At the DD-PBE0 level, CaBeO2 in #122 (under biaxial strain of +1.5% in the (001) plane) shows a calculated E_g of 7.46 eV.
At the PBEsol+DMFT level, SnNi2Sb in #187 (under biaxial strain of +0.75% in the (11-20) plane) shows a calculated E_g of 0.00 eV.
According to r2SCAN+rVV10, Ni2MgO4 in #227 has a calculated E_g of 0.00 eV.
At the hybrid DFT (HSE06) level, Ag2Mo in #71 shows a calculated E_g of 0.00 eV.
According to hybrid DFT (HSE06), Li6AsP in P-6m2 has a calculated E_g of 1.19 eV.
At the hybrid DFT (HSE06) level, Sn2SeSO10 in #5 (under an applied pressure of 3 GPa) shows a calculated E_g of 4.47 eV.
As measured, Ba2CaWO6 (I4/m) has an optical gap of 3.6 eV (at room temperature, from the onset of optical absorption). At the TASK level, barium calcium tungstate (Ba2CaWO6) in #12 shows a calculated E_g of 3.91 eV.
At the HSE12s level, CdAg2SiO4 in #82 shows a calculated E_g of 1.48 eV.
According to hybrid DFT (HSE06), AlCu2AuMg4 in #12 (+0.75% [100]/[010] shear strain) has a calculated E_g of 0.00 eV.
According to hybrid DFT (HSE06), Al6CrTi in #123 has a calculated E_g of 0.00 eV.
According to evGW@r2SCAN, CdLi2Te2 in #11 (under an applied pressure of 1 GPa) has a calculated E_g of 2.07 eV.
At the optB88-vdW level, Pd2La8Se2S3O in #12 (under an applied pressure of 3 GPa) shows a calculated E_g of 0.00 eV.
At the MS-B86bl level, C6H4Br2O2Se in #7 (under an applied pressure of 2 GPa) shows a calculated E_g of 3.13 eV.
At the HSE06+D3(BJ) level, Mo2WS2Se4 in #156 shows a calculated E_g of 1.21 eV.
At the HSE12 level, Pt2GeSn in Amm2 shows a calculated E_g of 0.00 eV.
At the r2SCAN+SOC level, W2ZrMoC4 in #10 shows a calculated E_g of 0.00 eV.
At the DFT (LDA) level, L11 PtCu in R-3m (+0.8% biaxial strain in the (10-10) plane) shows a calculated E_g of 0.00 eV.
At the DFT (r2SCAN) level, Co2RuGeSi2 in #38 (uniaxial [001] strain of +1%) shows a calculated E_g of 0.00 eV.
According to HSE06+D3(BJ), C4Se6 in #14 has a calculated E_g of 1.78 eV.
At the vdW-DF3-opt2 level, GePb8C3 in P3m1 shows a calculated E_g of 0.00 eV.
At the hybrid DFT (HSE06) level, Sn2TeSe in #187 shows a calculated E_g of 0.00 eV.
At the DFT (LDA) level, MoW3Si2 in #42 shows a calculated E_g of 0.00 eV.
According to DFT (LDA), AgCdSbSe2 in P21/m (remark: doubtful: the gap is so narrow that the bands may be crossed or inverted) has a calculated E_g of 0.04 eV.
At the GW (G0W0@r2SCAN) level, PtSeO4 in #63 shows a calculated E_g of 1.29 eV.